DFT results

According to r2SCAN+U+rVV10, Sc2TiO5 (space group Cmc21) has a calculated Eg of 3.85 eV.
According to TASK, trigonal Cs₂In₆Ge₃Te₁₄ (space group #164) has a calculated Eg^dir − Eg (TASK) of 0.37 eV.
According to DFT-r2SCAN, the monoclinic Mg₂ZnS₃ (101) surface (space group #9) has a specific surface energy of 0.63 J m-2.
At the r2SCAN, from the Fermi surface level, hexagonal Hf₄SbN₃ (space group #194) shows a directionally averaged Drude plasma energy of 4.06 eV.
According to DFT-r2SCAN, the β-Mn-type Mo₃Re₂C (211) surface has an electron work function of 4.27 eV.
At the PBE0, of the electrons alone, at long wavelengths level, monoclinic ordered Hf₀.₅Zr₀.₅O₂ (space group #14) shows an optical anisotropy Δn of 0.120 and a n of 2.047.
According to r2SCAN+U, triclinic NiNb₂Te₂O₁₀ (space group #2) has a bulk modulus K of 69 GPa.
At the DFT-r2SCAN level, the rhombohedral Ag₆Zn₇ (202̄5) surface (space group #166) shows an electron work function of 4.45 eV.
At the r2SCAN+rVV10 level, the monoclinic Cu₂CdSnTe₂Se₂ (311̄) surface (space group #5) (remark: may be polar) shows a specific surface energy of 0.51 J m-2.
At the DFT-r2SCAN level, the (100) surface of SrIn5O8 (space group F-43m) shows a specific surface energy of 0.69 J m-2.
Experimentally, MgCrO4 (phase not stated) has a formation enthalpy of -318.3 kcal/mol, or -2.3 eV/atom. According to r2SCAN+U, orthorhombic MgCrO₄ (space group #63) has a formation energy per atom of -2.21 eV per atom.
According to phonons alone in r2SCAN, at 300 K, BaNiIn2 (space group Cmcm) has a r2SCAN electron mean free path at 300 K, including any spin-orbit correction of 6.5 nm and a phonon-limited electrical resistivity at 300 K (r2SCAN, including any spin-orbit correction) of 33.18 μΩ cm.
According to DFT-HSE06, Sc2(CN2)3 (space group R-3c) has a calculated smallest direct gap of 4.75 eV, a volumetric mass density of 2.34 g/cc and a ΔE vs. competing phases of -26 meV atom⁻¹.
According to DFT-r2SCAN, orthorhombic Y₄AsS₂ (space group #63) has a magnetization M of 0.00 μB/atom.
As measured, BiTaO4 (Pnna) has a volume of 13.72 Å³/atom (diffraction). At the r2SCAN+rVV10 level, alpha-BiTaO₄ shows a volume per atom of 13.7 Å^3/atom.
At the r2SCAN+rVV10 level, monoclinic ordered CdSnAs₀.₅P₁.₅ (space group #5) shows a volume per atom of 25.9 Å^3/atom.